Computed values

compound  space group  system  method  remark  result  measured
RuRhAu2  F222, no. 22  -  PET-OMat-S (machine-learned potential)  -  V/N 16 A^3/atom  -
MgZnO2  P-3m1  at 20 GPa  PET-OMat-S+D3(BJ) (machine-learned potential)  -  V/N 9 A^3/atom  -
Ti2MoAl2  C2/m, no. 12  -  MS0  -  formation energy -0.3 eV per atom  -
Sn2H3Br  Cmcm, no. 63  -  rVV10  -  V/N 19 A^3/atom  -
scheelite-type YVO4  I41/a, no. 88  -  HSE  -  computed min. direct gap 4.534 eV  YVO4 (I41/amd): band gap = 3.8 eV
SnGeSi  P-3m1, no. 164  +1.5% equibiaxial strain in (0001)  HLE17  -  mean density of states in a window of roughly ±0.2 eV centred on E_F 0.033 states/eV per atom  -
wurtzite CdSe  P63mc  -  MACE-MPA-0+D3(BJ) (machine-learned potential)  -  V/N 29 A^3/atom  volume = 28.05 Å³/atom (diffraction)
Be2Zn3S2Se3  R3m  -  r²SCAN  -  formation energy -0.9 eV per atom  -
Sr2ZrAlO6  Fm-3m, no. 225  -  OFR2  -  V/N 12 A^3/atom  -
W2Nb2Te5Se3  Pm  -  BEEF-vdW  -  mean density of states in a window of roughly ±0.4 eV centred on E_F 0.501 states/eV per atom  -
Nb2Tl  I4/mmm, no. 139  -  HSE  -  computed energy gap 0.0 eV  -
BaSr2Zn3O6  C2, no. 5  under 6 GPa pressure  DD-r2SCANH  -  computed min. direct gap 5.301 eV  -
Hg2Mg3S3Te2  R3m  -  r²SCAN  -  formation energy -0.9 eV per atom  -
CuAlS2  R-3m, no. 166  -  HSE  -  largest normal-mode wavenumber at the simulation cell's Brillouin-zone center 479.9 1/cm  -
ScCuSSe  C2/m  -  r²SCAN  -  V/N 20 A^3/atom  -
Cd4Hg4S7Se  P3m1  -  r2SCAN-L  doubtful: the gap is so narrow that the bands may be inverted  harmonic mean of the directional hole effective masses 0.152 m_0  -
Y2ZrO5  Cmcm, no. 63  -  GGA-PBEsol  -  lowest optical-branch frequency at the BZ center (negative for an imaginary mode) -104.6 1/cm; ε_∞ (isotropic average) 4.528; direction-averaged n(0) 2.128  -
MoSiGe  P3212, no. 153  -  HSE  doubtful: it includes the strain energy of another functional's geometry  formation energy referenced to the P6222 phases of MoSi2 and MoGe2 30.06 meV per atom  -
AlNi3Pt4  I4/mmm, no. 139  -  HSE  -  formation energy -0.6 eV per atom  -
YCd2PO6  R-3, no. 148  -  r²SCAN  without LO-TO splitting  highest optical phonon frequency at Γ 802 1/cm  -
Ba2CuNiGe6  Amm2  at 2 GPa  r²SCAN  -  V/N 20 A^3/atom  -
Cs2HfF6  Fm-3m, no. 225  -  DFT-LDA  -  Poisson's ratio (Hill) 0.391; polycrystalline longitudinal sound velocity 2.346 km s⁻¹; transverse elastic wave velocity in the polycrystal 0.993 km s⁻¹; Debye temperature from elastic wave velocities 126.0 K  -
Mo2PtNi  Pmm2, no. 25  -  r²SCAN  without LO-TO splitting  highest optical phonon frequency at Γ 238 1/cm  -
MgGaAlSeSTe2  P1, no. 1  +1.5% biaxial strain parallel to (010), zero out-of-plane strain  DFT-LDA  -  computed min. direct gap 1.679 eV  -